compound & symmetry & case & functional & remark & calculated band gap [eV] & measured \\
\hline
zirconium trisulphide & P2$_1$/m, no. 11 & uniaxially strained by +1.5% along [010] & HSE06+D3(BJ) & - & 2.0 & unstrained ZrS3 (P21/m): band gap 2.0 eV (roughly, at an unstated temperature) \\
silver manganese indium oxide (Ag$_2$MnInO$_4$) & C2/m, no. 12 & - & HISS & doubtful & 2.7 & - \\